First-principles data

At the HSE06 + spin-orbit coupling level, p-type carriers in ZnSrCl₄ (I4₁/a) shows a (S²σ/τ)_max at T = 300 K of 12 ×10¹⁰ W/(m K² s), a (S²σ/τ)_max at T = 600 K of 19 ×10¹⁰ W/(m K² s) and a (S²σ/τ)_max at T = 900 K of 20 ×10¹⁰ W/(m K² s).

According to DFT (r2SCAN), TaBa₃NaO₆ (R-3c) (temperature: 300 K) has a cutoff frequency for 50% of the phonon heat transport in 100 nm grains of 59 1/cm and a cutoff frequency for 90% of the phonon heat transport in 100 nm grains of 199 1/cm.

According to DFT (r2SCAN), YMgAg (P-62m) has a ρ(300 K) of 35.0 μΩ-cm.

At the DFT (r2SCAN) level, SrCaGa4O8 (Imm2) (at 300 K) shows a cutoff frequency for 50% of the phonon heat transport in 100 nm grains of 73 1/cm and a cutoff frequency for 90% of the phonon heat transport in 100 nm grains of 302 1/cm.

In experiments on CrCl3 (phase not stated), the density is 2.8 g/cm³. According to r²SCAN+U+rVV10, monoclinic CrCl₃ has an E_hull of 0.0 meV/atom and a crystallographic density D_x of 2.95 g cm⁻³.

At the DFT (r2SCAN) level, MgSiAsP (I2₁2₁2₁) shows a n (E ∥ a) of 2.839, a refractive index for polarisation parallel to the b-axis of 2.841 and a refractive index for light polarized along the c axis of 2.908.

Experiment gives CN (Pbca) a highest zone-centre phonon of 2340 cm⁻¹ (20 K, Raman spectroscopy). At the DFT (r2SCAN) level, CN (Pnnm) (remark: without LO-TO splitting) shows a highest-frequency Γ mode without LO–TO splitting of 1351 1/cm.

According to HSE06 + spin-orbit coupling, n-type carriers in Mg₂BO₃F (Pnma) has a S (900 K, doping 1e+18 cm⁻³) of -541 μV K⁻¹, a S (900 K, doping 1e+19 cm⁻³) of -344 μV K⁻¹ and a S (900 K, doping 1e+20 cm⁻³) of -162 μV K⁻¹.

According to DFT (r2SCAN), Au₆Cs₄S₅ (P31m) has a n_o of 2.172 and a refractive index for light polarized along the c axis of 1.936.

At the DFT (r2SCAN) level, YLa₅N₆ (C2/m) shows a calculated energy gap of 0.31 eV.

According to DFT (r2SCAN), ordered Cd₀.₅Zn₀.₅O (P3m1) (temperature: 300 K) has a median mean free path of heat-carrying phonons of 29 nm, a median velocity of the phonons responsible for heat conduction of 2.0 km/s and a median lifetime of the phonons responsible for heat conduction of 15 ps.

According to r²SCAN+U, WTaCa₂O₆ (P2₁/c) (temperature: 300 K) has a lattice thermal conductivity κ_L of an individual 100 nm crystallite along the a axis of 4.4 W/m-K, a grain-interior phonon thermal conductivity parallel to b at 100 nm grain size of 4.3 W/m-K and a lattice thermal conductivity κ_L of an individual 100 nm crystallite along the c axis of 4.1 W/m-K.

According to r²SCAN+rVV10, ordered In₀.₅Al₀.₅Sb (I-42d) has a c_v at 298 K of 0.243 J/(g K).

According to r²SCAN + spin-orbit coupling, Bi₂CaSr₂ (P-3m1) (remark: The undoped crystal's own electrons and holes change the coefficient by 10 μV/K or more up to 10¹⁸ per cm³ at 600 K and up to 10¹⁹ at 900 K, and the second set's often at heavier doping and lower temperature too. Those values hang on the gap, and on giving electrons and holes the same relaxation time. r2SCAN usually makes a gap too narrow. HSE06 gives these bands a gap of 0.32 eV) has a relaxation-time-normalized electrical conductivity of the undoped crystal parallel to the a axis at 300 K of 0.00027 ×10¹⁸ per Ω m s, a relaxation-time-normalized electrical conductivity of the undoped crystal parallel to the a axis at 600 K of 0.039 ×10¹⁸ per Ω m s, a relaxation-time-normalized electrical conductivity of the undoped crystal parallel to the a axis at 900 K of 0.28 ×10¹⁸ per Ω m s, a ratio of c-axis electrical conductivity to relaxation time at 300 K without doping of 0.00056 ×10¹⁸ per Ω m s, a ratio of c-axis electrical conductivity to relaxation time at 600 K without doping of 0.081 ×10¹⁸ per Ω m s and a ratio of c-axis electrical conductivity to relaxation time at 900 K without doping of 0.60 ×10¹⁸ per Ω m s.

At the HSE06 + spin-orbit coupling level, n-type carriers in cubic NiAs₂ shows a S (900 K, doping 1e+18 cm⁻³) of 53 μV K⁻¹, a S (900 K, doping 1e+19 cm⁻³) of 53 μV K⁻¹, a S (900 K, doping 1e+20 cm⁻³) of 50 μV K⁻¹ and a S (900 K, doping 1e+21 cm⁻³) of 12 μV K⁻¹.

According to r²SCAN+rVV10, SnCsSe₂S (P-1) (temperature: 300 K) has a lattice heat conductivity of 0.86 W/m-K, a lattice thermal conductivity κ_pure of isotopically pure material of 0.87 W/m-K, a phonon thermal conductivity κ_ph in grains of size 100 nm of 0.68 W/m-K, a lattice thermal diffusivity α_L of 0.69 mm²/s, a volumetric heat capacity at constant volume of 1.24 MJ/(m³ K) and a heat-capacity-weighted anharmonic phonon linewidth as a percentage of frequency of 3.4.

According to r²SCAN + spin-orbit coupling, n-type carriers in SnCdCu₂Te₂S₂ (Fmm2) (remark: The undoped crystal's own electrons and holes change the coefficient by 10 μV/K or more up to 10¹⁸ per cm³ at 300 K, up to 10¹⁹ at 600 K and up to 10²⁰ at 900 K, and the second set's often at heavier doping and lower temperature too. Those values hang on the gap, and on giving electrons and holes the same relaxation time. r2SCAN usually makes a gap too narrow. HSE06 gives these bands a gap of 0.53 eV) has a (S²σ/τ)_max at T = 300 K of 2.9 ×10¹⁰ W/(m K² s), a (S²σ/τ)_max at T = 600 K of 8.3 ×10¹⁰ W/(m K² s) and a (S²σ/τ)_max at T = 900 K of 15 ×10¹⁰ W/(m K² s).

According to r²SCAN + spin-orbit coupling, n-type carriers in Cd₂HgMgS₄ (I-42m) has a S (300 K, doping 1e+18 cm⁻³) of -281 μV K⁻¹, a S (300 K, doping 1e+19 cm⁻³) of -112 μV K⁻¹ and a S (300 K, doping 1e+20 cm⁻³) of -31 μV K⁻¹.

According to hybrid DFT (HSE06), Ba3SiO5 (I4/mcm) has an electronic part of the relative permittivity (ε_el) of 3.38, a RI of 1.84, a n_max − n_min of 0.009, an optical reflectivity at photon energies below E_g of 0.087 and an electronic part of the polarisability (α_el) of 15.9 Å³ per formula unit.

According to DFT (r2SCAN), cubic perovskite PdRbF₃ (temperature: 300 K) has a cutoff frequency for 50% of the phonon heat transport in 100 nm grains of 92 1/cm and a cutoff frequency for 90% of the phonon heat transport in 100 nm grains of 244 1/cm.

According to DFT (r2SCAN), AlHf₂ (I4/mcm) has a Tc with μ* = 0.10 of 2.1 K and a Tc with μ* = 0.16 of 0.80 K.

According to hybrid DFT (HSE06), C₂H₁₂F₆N₂O₆P₂U₂ (P-1) has an electronic part of the relative permittivity (ε_el) of 2.67, a RI of 1.64, a n_max − n_min of 0.077, an optical reflectivity at photon energies below E_g of 0.058 and an electronic part of the polarisability (α_el) of 26.8 Å³ per formula unit.

According to DFT (r2SCAN), GaV₂C (P6₃/mmc) has a pressure coefficient of the highest-frequency mode of 3.8 cm-1/GPa, a mode Grüneisen parameter γ of the highest optical phonon of 1.02, a min. Grüneisen γ (modes ≥ 50 cm-1) of 1.02 and a bulk modulus of 189 GPa.

According to r²SCAN+rVV10, ordered MoTe₁.₅Se₀.₅ (P-6m2) (temperature: 300 K) has a median group velocity of heat-carrying phonons along the direction of highest thermal conductivity of 2.0 km/s and a median τ of heat-carrying phonons along the κ_max direction of 38 ps.